Calculated properties

r2SCAN gives the (010) surface of Co₆TaTi₅ (space group Cmmm) (12.5 Å thick) (remark: doubtful) an average distance from each atom to its closest neighbor of 2.532 Å, a slab thickness between the outermost nuclei of 10.74 Å and a smallest interatomic separation of 2.403 Å. In experiments on undoped Zn2PN3 (Cmc21), the band gap is 3.7 eV (powder, diffuse reflectance). DD-RSH-CAM gives a substitutional selenium impurity at the phosphorus site (Se_P) in Zn₂PN₃ (space group Cmc2₁) (1 out of 6) a calculated max. energy gap near E_F of 2.654 eV, a calculated HOMO-LUMO gap of 2.654 eV, a net μ_spin per cell of 1 μ_B and a max. atomic spin moment m_s of 0.449 μ_B. BEEF-vdW gives a substitutional zirconium impurity at the titanium site (Zr_Ti) in TaTiGe (space group P31m) (1 out of 9) a ΔE_sub of 0.59 eV. TPSS gives the (100) surface of CdPb₂S₃ (space group Immm) (6.0 Å thick) a workfunction of 4.38 eV. HSE06 gives the (110) surface of TiVCrMn (space group P4mm) (10.2 Å film) a calculated energy band gap of 0.00 eV. MACE-MPA-0 (machine-learned potential) gives Cu3Ni3Sb2 (space group Fmmm) a bulk modulus B_0 of 130 GPa. r2SCAN gives ordered Tl₂CSe₀.₅S₂.₅ (space group C2) an average nearest-neighbor distance for sulfur atoms of 1.709 Å and an average nearest-neighbor distance for selenium atoms of 1.897 Å. LDA predicts that the (110) surface of ZnCa₂O₃ (space group Cmc2₁) (11.2 Å thick) (remark: doubtful: the cells may differ in a second way, such as a distortion that only some of them made, so their differences needn't come from the stated change) has an ionization energy of 3.84 eV.